Simulation summary

Task: estimate the PBE+D3(BJ) result for a sheet of HfZrS4 (space group P2/m) (1 layer).
Answer: calculated smallest direct gap 1.117 eV

Task: estimate the optB86b-vdW result for a two-dimensional structure of tetragonal barium tin tetrafluoride (2 layers).
Answer: calculated smallest direct gap 3.420 eV

Task: estimate the PBE result for Pb4SnSeTe4(100) (space group Imm2) (9.1 Å film).
Answer: calculated smallest direct gap 0.725 eV

Task: estimate the RPBE result for the (010) surface of GeSi3 (space group P21/m) (3.9 Å film, hydrogen-capped).
Answer: calculated smallest direct gap 3.186 eV

Q: What does HSE06@PBE give for corundum-type diindium trioxide(0001) (9.7 Å film)?
A: The calculated smallest direct gap is 2.862 eV.
Experiment gives bulk In2O3 (Ia-3) a band gap of 2.7 eV.

Q: What does HSEsol give for the (11-20) surface of Y3C2I (space group P-3m1) (3.7 Å film)?
A: The calculated smallest direct gap is 0.373 eV.

Q: What does WC give for the (010) facet of strontium arsenide Sr3As4 (space group Fdd2) (4.4 Å film)?
A: The calculated smallest direct gap is 1.097 eV.

Q: What does LDA give for the (010) facet of cadmium mercury telluride Cd3HgTe4 (space group Cm) (9.2 Å film)?
A: The calculated smallest direct gap is 1.520 eV.
Experimentally, Cd0.75Hg0.25Te (alloy, F-43m) has an optical gap of 1.15 eV (film, electrodeposited as x = 0.72, annealed at 300 C with Hg loss, optical absorption).

Task: estimate the PBEsol result for wurtzite cadmium(II) selenide(10-10) (3.7 Å film).
Answer: calculated smallest direct gap 1.727 eV
Experimentally, bulk CdSe (P63mc) has a band gap of 1.7 eV (300 K).

Q: What does HSE06@PBE give for zinc-blende aluminum monophosphide(110) (11.7 Å film)?
A: The calculated smallest direct gap is 2.497 eV.
Experiment gives bulk AlP (zincblende, F-43m) a smallest direct gap of 3.62 eV (298 K).

Q: What does HSE06+D3(BJ) give for cubic aluminium arsenide(110) (8.1 Å film)?
A: The calculated smallest direct gap is 2.395 eV.
When bulk AlAs (zincblende, F-43m) is measured, the smallest direct gap is 3.14 eV (300 K, transmission).

Task: estimate the PBE result for the (110) surface of chalcopyrite MgSiN2 (space group I-42d) (9.8 Å film).
Answer: calculated smallest direct gap 2.874 eV
In the lab, MgSiN2 (Pna21) shows a smallest direct gap of 6.35 eV (film, optical transmittance).

Q: What does HSE06@PBE give for ilmenite-type NaNbO3 (space group R-3)?
A: The calculated smallest direct gap is 6.133 eV.
In experiments on NaNbO3 (Pbcm), the smallest direct gap is 4.45 eV (295 K, spectroscopic ellipsometry).

Q: What does PBE give for β-trigermanium tetranitride(0001) (space group P6_3/m) (7.8 Å film)?
A: The calculated smallest direct gap is 0.631 eV.

Q: What does PBEsol0 give for the (100) facet of Li3PS4 (lithium tetrathiophosphate) (space group I-42m) (13.9 Å film)?
A: The calculated smallest direct gap is 3.959 eV.

Q: What does PBE give for cubic disilver oxide(111) (space group Pn-3m) (5.6 Å film)?
A: The calculated smallest direct gap is 0.691 eV.
When bulk Ag2O (Pn-3m) is measured, the band gap is 1.4 eV.

Q: What does PBE give for β-gallium sesquioxide (space group C2/m)?
A: The calculated smallest direct gap is 2.230 eV.
Measurements on it find a smallest direct gap of 4.9 eV (β, ARPES).

Q: What does HSE06@PBE give for a two-dimensional structure of Sb2S3 (diantimony trisulfide) (space group Pnma) (3 layers)?
A: The calculated smallest direct gap is 1.916 eV.
Measurements on bulk Sb2S3 (Pnma) find a smallest direct gap of 1.72 eV (single crystal, optical absorption).

Task: estimate the HSEsol result for the (010) surface of InTe (space group C2/m) (8.9 Å film).
Answer: calculated smallest direct gap 1.157 eV
In the lab, bulk InTe (I4/mcm) shows a band gap of 0.22 eV (polycrystal, optical absorption).

Task: estimate the PBEsol result for the (11-20) surface of MgZnO2 (space group R3m) (4.8 Å film).
Answer: calculated smallest direct gap 2.038 eV
When MgZnO2 (alloy, P63mc) is measured, the band gap is 4.5 eV (film).

Q: What does PBEsol give for the (100) surface of In2Te5 (space group I4/m) (8.0 Å film)?
A: The calculated smallest direct gap is 1.229 eV.

Q: What does HSE06 give for the (100) facet of ZrTiO4 (zirconium titanate) (space group I-4m2) (3.9 Å film)?
A: The calculated smallest direct gap is 5.627 eV.
In experiments on bulk ZrTiO4 (alloy, Pbcn), the band gap is 3.65 eV (diffuse reflectance at room temperature).

Q: What does LDA give for Cd4S3Se(010) (space group Cm) (8.5 Å film)?
A: The calculated smallest direct gap is 1.597 eV.

Q: What does PBE give for In4S5Se(100) (space group C2) (4.9 Å film)?
A: The calculated smallest direct gap is 0.882 eV.